Q: What does r2SCAN+rVV10 give for InAsF$_6$ (R$\bar{3}$, rhombohedral)?
A: The atomic volume is 14.4 A^3/atom.

Task: estimate the DFT-r2SCAN result for Ti3Mn8Al5 (I4/mmm).
Answer: atomic volume 14.2 A^3/atom

Task: estimate the r2SCAN+U+rVV10 result for the manganese bromide MnBr$_2$ (Pnnm, orthorhombic).
Answer: atomic volume 26.4 A^3/atom

Q: What does r2SCAN+rVV10 give for BiBO$_3$ (P3$_2$, trigonal)?
A: The atomic volume is 12.5 A^3/atom.
In the lab, BiBO3 (P21/c) shows a volume of 13.07 Å³/atom (diffraction).

Task: estimate the DFT-HSE06 result for the potassium sodium magnesium hydride KNaMgH$_4$ (I4mm, tetragonal).
Answer: atomic volume 14.2 A^3/atom

Task: estimate the DFT-PBE result for La3V2N6 (I4/mmm).
Answer: atomic volume 13.9 A^3/atom
Experimentally, it has a volume of 14.01 Å³/atom (diffraction).

Q: What does DFT-PBE give for LiCN (Pnma)?
A: The atomic volume is 18.3 A^3/atom.
As measured, LiCN (Pnma) has a volume of 17.69 Å³/atom (diffraction).

Task: estimate the r2SCAN+rVV10 result for Tl2SeO3 (P-3m1).
Answer: atomic volume 20.3 A^3/atom

Task: estimate the DFT-r2SCAN result for PaIn$_3$ intermetallic (Pm$\bar{3}$m, cubic).
Answer: atomic volume 25.1 A^3/atom

Q: What does DFT-PBE give for NaClF2 (R-3m)?
A: The atomic volume is 18.1 A^3/atom.

Q: What does DFT-PBE give for Cu2Sb-type MnZnSb?
A: The atomic volume is 17.7 A^3/atom.

Task: estimate the r2SCANh result for TlInS$_2$-II.
Answer: atomic volume 24.1 A^3/atom
In the lab, it shows a volume of 23.39 Å³/atom (diffraction).

Q: What does r2SCAN+rVV10 give for the cesium cadmium antimonide CsCdSb (P6$_3$/mmc, hexagonal)?
A: The atomic volume is 39.7 A^3/atom.

Task: estimate the r2SCAN+rVV10 result for the cesium strontium iodide Cs$_2$Sr$_4$I$_9$ (P$\bar{1}$, triclinic).
Answer: atomic volume 43.6 A^3/atom

Task: estimate the r2SCAN+U+rVV10 result for FePCl$_8$ (Pbcm, orthorhombic).
Answer: atomic volume 27.7 A^3/atom

Q: What does r2SCAN+U give for the zinc chromium oxide ZnCr$_2$O$_7$ (I$\bar{4}$, tetragonal)?
A: The atomic volume is 26.1 A^3/atom.

Task: estimate the DFT-r2SCAN result for Zr2OsCu (Fm-3m).
Answer: atomic volume 17.5 A^3/atom

Task: estimate the DFT-PBE result for UMn2P2 (Pnma).
Answer: atomic volume 15.3 A^3/atom

Task: estimate the DFT-PBE result for the potassium manganese fluoride KMnF$_4$ (I$\bar{4}$, tetragonal).
Answer: atomic volume 17.3 A^3/atom
Experimentally, KMnF4 (P21/c) has a volume of 14.15 Å³/atom (293 K, diffraction).

Task: estimate the DFT-PBE result for the gold rhenium oxide AuReO$_4$ (Cmcm, orthorhombic).
Answer: atomic volume 23.1 A^3/atom

Task: estimate the DFT-r2SCAN result for CaZrSe2 (P63/mmc).
Answer: atomic volume 22.7 A^3/atom

Task: estimate the DFT-r2SCAN result for LiBrF$_6$ (Fm$\bar{3}$m, cubic).
Answer: atomic volume 14.8 A^3/atom

Task: estimate the DFT-r2SCAN result for Na2Cu5S5 (R3m).
Answer: atomic volume 17.3 A^3/atom

Q: What does r2SCAN+rVV10 give for (H3O)2NaAl3F12 (Pmna)?
A: The atomic volume is 10.3 A^3/atom.